Simulation summary

Q: What does DFT-PBEsol give for Pd2CuZn (P-1)?
A: The calculated bandgap energy is 0.00 eV.

Q: What does hybrid DFT (HSE06) give for Ir2Cu2Pt (C2/m)?
A: The calculated bandgap energy is 0.00 eV.

Q: What does DFT-PBEsol give for ScAl4As5 (I-4)?
A: The calculated bandgap energy is 1.58 eV.

Task: estimate the HSE12s+SOC result for Pb4SnS3Se2 (Imm2) (-3% biaxial strain in the (100) plane, other dimensions held).
Answer: calculated bandgap energy 0.16 eV

Q: What does DFT-PBEsol give for chalcopyrite MgSiP2 (I-42d)?
A: The calculated bandgap energy is 1.15 eV.
In the lab, MgSiP2 (I-42d) shows a band gap of 2.03 eV (chalcopyrite).

Q: What does LAK give for AgAuPbO2 (C2/c)?
A: The calculated bandgap energy is 1.20 eV.

Q: What does evGW@r2SCAN give for ordered In0.75Ga0.25P (P-4m2)?
A: The calculated bandgap energy is 1.69 eV.
Experiment gives In0.75Ga0.25P (P63mc) a band gap of 1.6 eV (nanostructure, 10 K, photoluminescence assigned to band-to-band emission).

Task: estimate the DFT-PBEsol result for ordered In0.6Al0.4As0.2Sb0.8 (R3m) (under 1.5 GPa pressure).
Answer: calculated bandgap energy 0.00 eV

Q: What does DFT (LDA) give for Hf2V3Pt (R-3m) (+1.5% [0001] uniaxial strain, lateral dimensions fixed)?
A: The calculated bandgap energy is 0.00 eV.

Q: What does DFT-PBEsol give for CuCNTe (R3m)?
A: The calculated bandgap energy is 1.39 eV.

Q: What does r2SCAN50+SOC give for Cs2HgGeSe4 (I-42m) (ε_[110] = -2.4%, uniaxial)?
A: The calculated bandgap energy is 4.71 eV.

Q: What does hybrid DFT (HSE06) give for ZrCr5Ga2 (P-4m2)?
A: The calculated bandgap energy is 0.00 eV.

Task: estimate the hybrid DFT (HSE06) result for monoclinic NiTi (ε_[100] = -1%, uniaxial).
Answer: calculated bandgap energy 0.00 eV
In experiments on unstrained NiTi (martensite, P21/m), the band gap is 0 eV (metallic, no gap).

Task: estimate the HISS result for Cs2MgI2Cl2 (I4/mmm) (ε_[100] = -2.25%, uniaxial).
Answer: calculated bandgap energy 5.04 eV

Q: What does hybrid DFT (HSE06) give for ordered Cd0.8Zn0.2Se0.2Te0.8 (I-4m2) (under biaxial strain of -2.25% in the (001) plane, other dimensions fixed)?
A: The calculated bandgap energy is 1.57 eV.

Task: estimate the hybrid DFT (HSE06) result for Ge3TeSe8 (R-3m).
Answer: calculated bandgap energy 0.00 eV